{"compound": "BaSrS2O8", "space_group": "P-3m1", "method": "HSE06+BSE", "binding energy of the lowest direct exciton [eV]": 1.182, "refractive index at 589 nm with excitons": 1.647}
{"compound": "InBrCl2", "space_group": "P1", "method": "r2SCAN+D3(BJ)", "remark": "without LO-TO splitting", "highest zone-center phonon frequency [cm⁻¹]": 277}
{"compound": "Ti4PdPt3Ge4", "space_group": "P-43m", "method": "HSE06", "calculated smallest direct gap [eV]": 1.371}
{"compound": "Al3PAs2", "space_group": "P6_3mc", "system": "under uniaxial strain of -1% in the [1-100] direction", "method": "GGA-PBEsol", "volume [Å³ per atom]": 22}
{"compound": "ordered Sr0.8Ca0.2S", "space_group": "I4/mmm", "method": "r²SCAN", "hole mass (harmonic mean over directions) [m_e]": 0.567}
{"compound": "ordered Hg0.2Zn0.8S", "space_group": "I-4", "method": "SevenNet-0 (machine-learned potential)", "elastic constant C44 [GPa]": 35.86, "Poisson's ratio (Hill average)": 0.324, "longitudinal speed of sound in a polycrystal [km/s]": 4.535, "transverse speed of sound in a polycrystal [km/s]": 2.315, "elastic Debye temperature [K]": 277.9}
{"compound": "TiNiCo4", "space_group": "F-43m", "method": "GGA-PBEsol", "volume [Å³ per atom]": 11}
{"compound": "BaAu2BP", "space_group": "I4mm", "method": "r2SCAN+D3(BJ)-ATM", "density of states within about 0.2 eV of the Fermi level [states/eV per atom]": 0.282}
{"compound": "Rb2TlI3", "space_group": "Immm", "system": "(001)-plane biaxial strain: +1.5%", "method": "PET-OMat-S (machine-learned potential)", "energy relative to the unstrained cell [meV/atom]": 1.209, "mean in-plane stress, positive in tension [GPa]": 0.252}
{"compound": "VCuAu2", "space_group": "I-4m2", "method": "vdW-DF-cx", "remark": "not the ground state", "density of states within about 0.2 eV of the Fermi level [states/eV per atom]": 1.198, "mean Fermi velocity [10⁵ m/s]": 1.766, "spin polarisation near the Fermi level [%]": 64.61, "largest spin moment on one atom [μB]": 2.061}
{"compound": "C15 LaIr2", "system": "with the lattice vectors of NdIr2", "method": "r²SCAN", "lowest optical phonon at the zone centre (negative if imaginary) [cm⁻¹]": 56.31}
{"compound": "TeO2", "space_group": "Fdd2", "system": "at 5 GPa", "method": "HSE06", "volume [Å³ per atom]": 14, "lab value": "TeO2 (P41212) at ambient pressure: volume 14.70 Å³/atom (diffraction)"}
{"compound": "ordered Mg0.5Hg0.5Te", "space_group": "P-4m2", "method": "B3LYP+SOC", "calculated band gap [eV]": 1.2}
{"compound": "ScAg3As2O8", "space_group": "C2/m", "method": "GGA-PBEsol", "calculated smallest direct gap [eV]": 1.002}
{"compound": "PbHfO3", "space_group": "R3c", "method": "LDA (VWN)", "calculated band gap [eV]": 2.9, "lab value": "PbHfO3 (perovskite, Pbam): band gap 3.4 eV (optical measurement)"}
{"compound": "La3Ga", "space_group": "I4/mmm", "method": "BEEF-vdW", "formation energy [eV per atom]": -0.2}
{"compound": "Zr2Mo2C3Si", "space_group": "Imm2", "method": "GGA-PBEsol", "lowest optical phonon at the zone centre (negative if imaginary) [cm⁻¹]": 39.36}
{"compound": "FeSi-type RuGe", "system": "under uniaxial strain of +0.5% in the [110] direction", "method": "SevenNet-0 (machine-learned potential)", "energy relative to the unstrained cell [meV/atom]": 0.036, "uniaxial stress, positive in tension [GPa]": 0.176}
{"compound": "K3NaH2O2Cl2", "space_group": "Pm", "method": "GGA-PBEsol", "remark": "doubtful", "hole mass (harmonic mean over directions) [m_e]": 2.945}
{"compound": "BaSr2Ca3As6", "space_group": "R32", "method": "BEEF-vdW", "transverse speed of sound in a polycrystal [km/s]": 2.462, "elastic Debye temperature [K]": 259.9}
{"compound": "LaTe2", "space_group": "Pmmn", "method": "GGA-PBEsol", "bulk modulus [GPa]": 59}
{"compound": "B2PAs", "space_group": "I-42d", "system": "under uniaxial strain of -4.5% in the [110] direction", "method": "r²SCAN", "energy relative to the unstrained cell [meV/atom]": 31.41, "uniaxial stress, positive in tension [GPa]": -18.37}
{"compound": "Y4ZnAl3", "space_group": "P4/mmm", "method": "GGA-PBEsol", "remark": "without LO-TO splitting", "highest zone-center phonon frequency [cm⁻¹]": 277}
{"compound": "tetragonal perovskite KNbO3", "system": "under uniaxial strain of -3% in the [001] direction", "method": "r²SCAN", "volume [Å³ per atom]": 13, "lab value": "unstrained KNbO3 (P4mm): volume 12.98 Å³/atom (diffraction)"}